Computed values

compound	space group	system	functional	remark	theoretical energy band gap [eV]	lab value
SrFe2ZrO6	R32	-	PBE	-	0.00	-
NbMoB4	Pmmm	-	r2SCAN	-	0.00	-
BaAlSi	P-6m2	-	rSCAN	-	0.00	-
MgZnSn2O6	R3	-	PBE	-	2.06	-
HfZrO4	Pc	-	PBEsol	-	3.96	-
Fe4Co3Pt	Cmmm	+2% [010] uniaxial strain	PBEsol	-	0.00	-
HfO2	P42/nmc	-3.6% biaxial strain in the (001) plane, other dimensions held	GW (G0W0 from LDA)	-	6.33	unstrained HfO2 (monoclinic, P21/c): band gap = 5.7 eV
HfTiSe2Te2	-	2D sheet, ε = +1.5% along the shortest lattice translation, zero transverse strain	PBEsol	-	0.00	-
BaTiO3	Pm-3m	at the lattice parameters of SrTiO3	GW (G0W0 from PBE)	-	3.24	unstrained BaTiO3 (Pm-3m): band gap = 3.41 eV (thermal gap from high-temperature equilibrium conductivity (above 600 C), conductivity minimum vs PO2)
SiGe	P-3m1	(0001) biaxial strain, ε_∥ = +2.4%, ε_⊥ = 0	HSE06	-	0.63	Si0.5Ge0.5 (alloy, amorphous): optical gap = 1.43 eV (film, hydrogenated a-Si,Ge:H, about 50 at.% Ge, magnetron sputtered, Tauc plot)
Ru4Ge3Si	R3	+1% (0001) biaxial strain	HSE06@PBE	doubtful: the step to a band edge, which was taken from another method's bands, may not hold here	0.25	-
BaSr2Ti3O9	P-3m1	-	HSE06	-	3.32	-
Fe3Co4Pd5	Pmmm	at the lattice parameters of Fe3Co4Ni5	LDA	-	0.00	-
orthorhombic perovskite NaSbO3	-	relaxed from Pna2_1	BLYP	-	1.64	NaSbO3 (ilmenite, R-3): band gap = 3.6 eV
PbSi2C2Sn	P3m1	-	MS2	-	0.00	-
ilmenite NaNbO3	-	-	HSE06@PBE	-	6.13	NaNbO3 (Pbcm): band gap = 3.48 eV
Ga2AlB2N5	Imm2	-	r2SCAN	-	3.37	-
Ti2CrCN2	P-3m1	-1.5% (11-20) biaxial strain	PBEsol	-	0.00	-
YLuAl2O6	P-3m1	-1% (0001) biaxial strain	LAK	-	4.67	-
SnSiO4	P-3m1	at the lattice parameters of GeSiO4	PBE	-	3.09	-
GeTiO4	Cmmm	-	HSE06	-	2.86	-
Pb2SbAsTe5	P3m1	-	LAK	-	0.43	-
soda niter (NaNO3)	-	[0001]–[11-20] shear strain: +2.25%	HSE06@PBE	-	5.21	-
SnWO5	Pm	+1.5% (001) biaxial strain	HSE06@PBE	-	2.06	-
VCoB2	I-4m2	5 GPa	optB88-vdW	-	0.00	-
hexagonal Ni2Si	-	15 GPa	r2SCAN	-	0.00	Ni2Si (Pnma) at ambient pressure: band gap = 0 eV (metallic, no gap)
Sn4S7Se	R3m	-	RPBE	-	1.04	-
Pb2MgS2Se	P-3m1	+3% biaxial strain in the (0001) plane	GW (G0W0 from LDA)	-	1.18	-
Ir2NiCu	I4/mmm	-	PBEsol	-	0.00	-
Zn2GeSe3	P3m1	-	r²SCAN+rVV10	-	1.02	-
zinc-blende ScN	F-43m	-	PBEsol	-	2.35	ScN (rock salt, Fm-3m): band gap = 1.2 eV (ARPES)
Zn2GaAl3O8	Cm	-3% [001] uniaxial strain	vdW-DF-C09	-	2.20	-